DFT results

According to r2SCAN meta-GGA, CaCu3O12Sn4 (Im-3) has a field gradient's asymmetry (Sn) of 0.00, a field gradient Vzz (O) of -8.37 ×10²¹ V/m², a field gradient's asymmetry (O) of 0.55, a quadrupole coupling size (O) of 5.18 MHz and a highest NQR line (O) of 1.48 MHz.

According to HSE06 hybrid DFT, Pt2RaS4 (P21/m) has a theoretical band gap of 2.15 eV.

According to r²SCAN+rVV10, S5Sr4Y (I4/m) has a field gradient Vzz (Sr) of 2.28 ×10²¹ V/m², a field gradient's asymmetry (Sr) of 0.01, a quadrupole coupling size (Sr) of 16.8 MHz, a highest NQR line (Sr) of 2.80 MHz, a field gradient Vzz (Y) of 5.50 ×10²¹ V/m² and a field gradient's asymmetry (Y) of 0.00.

At the r²SCAN+rVV10 level, AuBi3S5 (C2/m) shows an electron density of states mass of 0.35 m_e, an effective density of conduction states at 300 K of 5.2e+18 per cm³, a distance to the next conduction band of 0.26 eV, a hole mass of 0.34 m_e, a hole density of states mass of 0.30 m_e and an effective density of valence states at 300 K of 4e+18 per cm³.

At the r2SCAN meta-GGA level, LiNp4O12 (P-1) shows an energy above hull of 29 meV/atom, a cohesive energy of 6.10 eV/atom, a density of 7.27 g/cm³ and a formation energy with spin-orbit coupling of -3.019 eV/atom.

According to r²SCAN+rVV10 shifted to the HSE06 gap, Cl2IRbSn (P21/m) has a refractive index at 589 nm (perpendicular to the ab plane) of 1.92, a refractive index at 589 nm (along b) of 2.01 and a refractive index at 589 nm (along a) of 2.94.

At the r2SCAN meta-GGA level, Al2COSc6 (Fm-3m) shows a bulk modulus of 107 GPa.

At the r2SCAN meta-GGA level, Pd2Ti3Zn (Pmmm) shows a theoretical band gap of 0.00 eV.

At the r²SCAN shifted to the HSE06 gap level, C2EuN2S2 (C2/c) shows an onset of direct absorption at 1 per μm of 2.95 eV, a theoretical onset above band gap of 0.04 eV, an onset of direct absorption at 10 per μm of 3.03 eV, a direct absorption at 589 nm of 0.00 per μm and an efficiency of an ideal solar cell 0.5 μm thick by direct absorption of 5.2 %.

At the r²SCAN+U level, BiMnO3 (C2/c) shows an elastic constant (C11) of 195 GPa, an elastic constant (C12) of 58.9 GPa, an elastic constant (C13) of 82.2 GPa, an elastic constant (C22) of 160 GPa, an elastic constant (C23) of 52.9 GPa and an elastic constant (C33) of 233 GPa.

At the r2SCAN meta-GGA level, NiAm6Si2S14 (P3) shows a volume of 21.6 Å³ per atom.

At the r2SCAN meta-GGA level, La3Pd2Ge3 (Cmcm) shows a field gradient Vzz (Pd) of 16.8 ×10²¹ V/m², a field gradient's asymmetry (Pd) of 0.14, a quadrupole coupling size (Pd) of 268 MHz and a highest NQR line (Pd) of 80.1 MHz.

According to r²SCAN+U, Li5MoBr8 (Cmmm) has a theoretical band gap of 3.62 eV.

According to r2SCAN meta-GGA, BaC2MgO6 (R-3) has a shear modulus of 35.0 GPa, a Young's modulus of 91.3 GPa, a Poisson ratio of 0.30, a density of 3.84 g/cm³, a hydrostatic bulk modulus of 66.6 GPa and a universal anisotropy index of 3.0. When BaC2MgO6 (R-3c) is measured, the bulk modulus is 66.2 GPa (single crystal, single-crystal X-ray diffraction in a diamond-anvil cell). When BaC2MgO6 (norsethite) is measured, the density is 3.838 g/cm³ (298 K, X-ray cell volume).

At the r2SCAN meta-GGA level, Sn-119 Mossbauer data on Ca2Mg3Sn4 (Cmce) shows a mean isomer shift against CaSnO3 or SnO2 of 2.24 mm/s.

At the r2SCAN meta-GGA level, cubic Laves phase Mg2Nd shows a reflectance (450 nm) of 56 %, a reflectance (550 nm) of 50 %, a reflectance (633 nm) of 56 % and a reflectance (650 nm) of 58 %.

At the r2SCAN meta-GGA level, Cu4MgMn (F-43m) shows an absorption of a small sphere in water (400 to 700 nm) of 20 μm²/μm³ and an absorption of a small sphere in water (700 to 1350 nm) of 2.7 μm²/μm³.

At the r²SCAN+U+rVV10 level, Rb3Mn2Cl9 (C2/c) shows a formation energy of -1.74 eV per atom.

At the r2SCAN meta-GGA level, Ge3NiSc (Cmmm) shows an interband ε2 (3 eV) of 16 and an interband ε2 (5 eV) of 12.

According to r2SCAN meta-GGA, Ca5Sn (Cmmm) has a field gradient Vzz (Sn) of -5.45 ×10²¹ V/m² and a field gradient's asymmetry (Sn) of 0.08.

At the r2SCAN meta-GGA level, BCaIr (P-6m2) shows a colour CIELAB (L*) of 69, a colour CIELAB (a*) of -4, a colour CIELAB (b*) of -14 and a colour CIELAB (C*) of 15.

At the r²SCAN+rVV10 level, Cd2PdCl6 (C2/c) shows a nearest neighbours (Pd–Cl) of 2.30 Å and a nearest neighbours (Cd–Cl) of 2.46 Å.

According to r2SCAN meta-GGA, Tl3ScCr2Se6 (C2/m) has a resistivity times mean free path along worst axis of 864 ×10⁻¹⁶ Ω m² and a spin polarisation of current of 55 %.

According to r2SCAN meta-GGA, LaPtAgAl5 (Imm2) has a nearest neighbours (Pt–Al) of 2.41 Å, a nearest neighbours (Ag–Al) of 2.48 Å and a nearest neighbours (La–Ag) of 3.29 Å.

At the r²SCAN+rVV10 level, C3H12N12O2 (P-1) shows a theoretical least direct gap of 3.45 eV.

According to r2SCAN meta-GGA, Ga2NiPt6 (C2/m) has a states at Fermi level with spin-orbit coupling of 0.60 per eV per atom.

According to r2SCAN meta-GGA, HoPt2Si2 (P4/nmm) has a nearest neighbours (Pt–Si) of 2.37 Å and a nearest neighbours (Ho–Si) of 3.16 Å.

According to r2SCAN meta-GGA, Sb-121 Mossbauer data on InSbTi4 (C2/m) has an isomer shift against InSb (Sb) of 1.98 mm/s, a quadrupole coupling (Sb) of 3.15 mm/s, a field gradient Vzz (Sb) of 7.18 ×10²¹ V/m² and a field gradient's asymmetry (Sb) of 0.98.

According to r2SCAN meta-GGA, As3NaSi3 (Pbam) has a distance to the next valence band of 0.00 eV.

According to r2SCAN meta-GGA, Ba2BiO4 (P1) has an elastic constant (C24) of 0.1 GPa, an elastic constant (C25) of -0.2 GPa, an elastic constant (C26) of -0.1 GPa, an elastic constant (C34) of 0.9 GPa, an elastic constant (C35) of -0.3 GPa and an elastic constant (C36) of -0.8 GPa.

At the r2SCAN meta-GGA level, Sr2Au5Al5 (Amm2) shows a shear modulus of 37.8 GPa, a Young's modulus of 98.5 GPa, a Poisson ratio of 0.30, a density of 8.70 g/cm³, a hydrostatic bulk modulus of 82.9 GPa and a universal anisotropy index of 0.19.

At the r2SCAN meta-GGA level, the 119Sn Mössbauer spectrum of Ti6FeSn2 (P-62m) shows an isomer shift against CaSnO3 or SnO2 (Sn) of 1.73 mm/s, a quadrupole splitting (Sn) of -1.58 mm/s, a field gradient Vzz (Sn) of 19.1 ×10²¹ V/m² and a field gradient's asymmetry (Sn) of 0.01.